Simulation summary

LaCu2InO4 in C2/m, +2% biaxial strain in the (001) plane / SevenNet-0 (machine-learned potential) (remark: without LO-TO splitting) / highest zone-center phonon: 629 cm-1
In5Cl9 in R-3c, at 3 GPa / revTPSS / calculated band gap: 2.40 eV
wurtzite CdTe in P63mc / GGA-PBE / elastic constant C44: 10.85 GPa / Poisson's ratio (Hill average): 0.339 / longitudinal speed of sound in a polycrystal: 3.108 km/s / transverse speed of sound in a polycrystal: 1.535 km/s / elastic Debye temperature: 154.5 K [observed: CdTe (F-43m): Debye temperature = 158 K; CdTe (zincblende, F-43m): Poisson's ratio = 0.41, longitudinal speed of sound = 3.4 km/s (300 K), transverse speed of sound = 1.7 km/s (300 K)]
rutile NiF2 in P42/mnm, #136 / r2SCAN meta-GGA / volume: 11.0 Å³/atom [observed: volume = 11.11 Å³/atom (diffraction)]
LiCa2LaTi4O12 in I4/mmm, #139, 8 GPa / DFT-LDA / change in volume: -3.553 %
SrGa2Sn2 in Imm2, #44 / LDA (VWN) / density of states within about 0.2 eV of the Fermi level: 0.415 states/eV per atom
GaAl2PAs2 in P3m1, #156, biaxially strained by +1% in the (0001) plane / GGA-PBEsol / lowest optical phonon at the zone centre (negative if imaginary): 62.19 cm⁻¹
NbS2, 2D sheet, uniaxially strained in-plane by +3%, normal to a shortest lattice vector, remaining dimensions unchanged / DFT-LDA / work function: 6.43 eV
HfCo6Ge6 in P6/mmm, #191, [1-100] axis strained uniaxially by -1.6% / SevenNet-l3i5 (machine-learned potential) / energy relative to the unstrained cell: 1.754 meV/atom / uniaxial stress, positive in tension: -2.669 GPa
KMgSb in P4/nmm / PET-MAD-S 1.6 (machine-learned potential) / volume: 31.7 Å³/atom [observed: volume = 31.65 Å³/atom (diffraction)]
ordered Ca0.5Sr0.5TiO3 in P4mm, #99, biaxially strained by -1.5% in the (001) plane / GGA-PBE / lattice constant a: 3.834 Å / lattice constant c: 8.405 Å / density: 4.293 g/cm³ / mean distance to the nearest neighbour: 2.002 Å / shortest distance from Sr to its first shell of neighbours: 2.581 Å / longest distance from Sr to its first shell of neighbours: 3.204 Å
CuCoS2 in R-3m, #166 / MACE-MPA-0 (machine-learned potential) / bulk modulus: 81 GPa
Sc3In2Al3N8 in Cm, +1.5% biaxial strain in the (010) plane / GGA-PBE (remark: doubtful) / electron effective mass: 1.58 m_e
MnCoSSe in P-6m2, #187 / MACE-MPA-0 (machine-learned potential) / formation energy: -0.29 eV/atom
Rb3Au3Sb2 in R-3m, #166, [0001] axis strained uniaxially by -0.75% / GGA-PBE / mean transverse strain: 0.306 %
B2 ScRu in Pm-3m, #221, (001) plane strained biaxially by +1.5%, remaining dimensions unchanged / PW91 / density of states within about 0.2 eV of the Fermi level: 0.980 states/eV per atom / mean Fermi velocity: 4.890 10⁵ m/s
monoclinic Cu2GeS3 / GGA-PBEsol / shortest distance from S to its first shell of neighbours: 2.219 Å / longest distance from S to its first shell of neighbours: 2.354 Å
TaCr4C5 in R-3m, #166, ferromagnetically ordered / GGA-PBEsol / largest spin moment on one atom: 1.452 μB
zinc-blende AlP in F-43m, #216 / GGA-PBEsol / calculated band gap: 1.46 eV [observed: band gap = 2.45 eV (300 K)]
ordered Cd0.5Zn0.5Te in I-42d, #122 / MACE-MPA-0 (machine-learned potential) / bulk modulus: 40 GPa
ordered In0.25Ga0.75N in Pm, #6 / PET-OMat-S (machine-learned potential) / volume: 12.8 Å³/atom
GaAl5P2Sb4 in Cm, #8 / GGA-PBEsol / lattice constant a: 15.48 Å / lattice constant b: 4.179 Å / lattice constant c: 10.02 Å / density: 4.015 g/cm³ / mean distance to the nearest neighbour: 2.517 Å / β of the conventional cell: 105.9 °
YPb2BiO6 in Fm-3m / GGA-PBE / density: 8.478 g/cm³ / mean distance to the nearest neighbour: 2.293 Å / lattice constant a: 8.587 Å / mean distance from the Y site to its 6 nearest neighbours: 2.200 Å
ScIn2AlO6 in R3, at 15 GPa / GGA-PBEsol / change in volume: -6.880 %
TaWSe2Te2 in P3m1, #156 / r²SCAN+D3(BJ) / lattice constant a: 3.490 Å / lattice constant c: 13.55 Å / density: 9.039 g/cm³ / mean distance to the nearest neighbour: 2.630 Å
ordered PbHf0.5Zr0.5O3 in P4/mmm, #123 / MACE-MPA-0 (machine-learned potential) (remark: without LO-TO splitting) / highest zone-center phonon: 740 cm-1
AlBN2 in P3m1, #156, biaxially strained by -1.6% in the (0001) plane / SevenNet-l3i5 (machine-learned potential) / volume: 8.1 Å³/atom
AgTaS3 in R3c, #161 / GGA-PBE / formation energy: -0.55 eV/atom
BaTaO3 in Pm-3m, #221, biaxially strained by +1% in the (111) plane / rev-vdW-DF2 / volume: 13.9 Å³/atom
Pb2SnTi3O9 in P-3m1 / SevenNet-0 (machine-learned potential) / shear modulus (Hill average): 82.45 GPa / Young's modulus (Hill average): 213.1 GPa / elastic constant C11: 281.6 GPa / elastic constant C12: 115.8 GPa / elastic constant C13: 115.6 GPa / elastic constant C33: 283.2 GPa
B1 LiCl, 1.5 GPa / PBE0 / calculated band gap: 8.81 eV [observed: LiCl (rock salt, Fm-3m) at ambient pressure: band gap = 9.4 eV (mostly low-temperature values)]
RbAg4In6 in P-6m2, #187 / r2SCAN meta-GGA / lattice constant a: 8.207 Å / lattice constant c: 4.580 Å / density: 7.494 g/cm³ / mean distance to the nearest neighbour: 2.973 Å / shortest distance from In to its first shell of neighbours: 2.878 Å / longest distance from In to its first shell of neighbours: 3.660 Å